First-principles data

Q: What does r2SCAN give for Li2MnF4 (space group Cmmm) (remark: the magnetic order is undecided)?
A: The net magnetization is 0.00 μB/atom.

Q: What does r²SCAN+rVV10 give for FeOBr (space group Pmmn)?
A: The E_form is -1.25 eV/atom.

Task: estimate the HSE06+D3 result for cinnabar (HgS) (space group P3121).
Answer: E_form -0.25 eV/atom
In the lab, it shows a formation enthalpy of -58.2 kJ/mol (298 K, red form).

Task: estimate the r²SCAN+rVV10 result for Rb2CaH4 (space group I4/mmm).
Answer: crystal density 2.46 g/cm³, energy relative to competing phases 7 meV atom⁻¹ and crystal binding energy relative to isolated atoms 2.34 eV/atom

Task: estimate the r2SCAN result for ZrMnRh2 (space group Fm-3m).
Answer: crystal density 9.20 g/cm³, energy relative to competing phases -79 meV atom⁻¹, crystal binding energy relative to isolated atoms 5.72 eV/atom and DOS(EF) 0.29 per eV per atom

Q: What does r²SCAN, on the structure from HSE06 give for ZnTiN2 (space group P3m1)?
A: The high-frequency dielectric constant calculated with r2SCAN is 10.62.

Q: What does r2SCAN give for VFeBe4 (space group P-3m1)?
A: The shear elastic modulus is 153.3 GPa and the elastic modulus is 338 GPa.

Task: estimate the r²SCAN+U+rVV10 result for MnVF8 (space group C2/m).
Answer: net magnetization 0.00 μB/atom

Task: estimate the r²SCAN+D4 result for C2N2S3 (space group Pnma).
Answer: net magnetization 0.00 μB/atom

Q: What does r²SCAN+D4 give for IrTeCl (space group P-3)?
A: The net magnetization is 0.00 μB/atom.

Task: estimate the r²SCAN+U result for NaW2O6 (space group I4mm).
Answer: calculated energy gap 0.00 eV

Task: estimate the r2SCAN result for Gd2Al3Si (space group R-3m).
Answer: shear elastic modulus 71 GPa and elastic modulus 168 GPa

Task: estimate the PBEsol result for CaGeN2 (space group I-42d).
Answer: PBEsol orientation-averaged coefficient of linear thermal expansion α at room temperature in the full quasiharmonic approximation 7.4 10⁻⁶/K and magnitude ratio of negative to positive mode contributions to the CTE at room temperature (PBEsol) 11 %

Q: What does r²SCAN+D4 give for BiOF (space group Cmcm)?
A: The average volume per atom is 14.2 Å³/atom.
When BiOF (P4/nmm) is measured, the volume is 14.57 Å³/atom (diffraction).

Task: estimate the r²SCAN+rVV10 result for TlAuSe (space group C2/m).
Answer: net magnetization 0.00 μB/atom

Q: What does r²SCAN+rVV10 give for MnCrTeI (space group P-3m1)?
A: The maximum local moment m_max is 4.48 μB, the magnetic polarization J is 0.00 T and the energy advantage of parallel spin alignment over the best alternative arrangement is -249 meV per magnetic atom.

Q: What does r2SCAN give for Ba2AuBi2 (space group Ibam)?
A: The crystal density is 7.57 g/cm³, the energy relative to competing phases is 122 meV atom⁻¹, the crystal binding energy relative to isolated atoms is 3.29 eV/atom and the DOS(EF) is 0.52 per eV per atom.

Task: estimate the r²SCAN+U result for Na2CaTiO4 (space group Pmn21).
Answer: average volume per atom 14.5 Å³/atom

Q: What does r²SCAN+U give for LiNiMn2F7 (space group P-1)?
A: The net magnetization is 0.73 μB/atom.

Q: What does r²SCAN+U give for NiMnO2(OH) (space group Cmc21)?
A: The maximum local moment m_max is 3.30 μB, the magnetic polarization J is 0.00 T and the energy advantage of parallel spin alignment over the best alternative arrangement is -44 meV per magnetic atom.

Q: What does r2SCAN give for TiNb3Re4C2 (space group P4mm)?
A: The crystal density is 13.07 g/cm³, the crystal binding energy relative to isolated atoms is 7.35 eV/atom and the DOS(EF) is 0.33 per eV per atom.

Task: estimate the r²SCANh result for Ca2CuO2F2 (space group I4/mmm).
Answer: maximum local moment m_max 0.60 μB and magnetic polarization J 0.00 T

Q: What does HSE06 give for Ba2TiReO6 (space group Fm-3m)?
A: The calculated smallest direct band-gap energy Eg,dir is 1.82 eV and the crystal density is 7.82 g/cm³.

Task: estimate the r²SCAN+rVV10 result for K2Cd3As4 (space group Ibam).
Answer: calculated energy gap 0.00 eV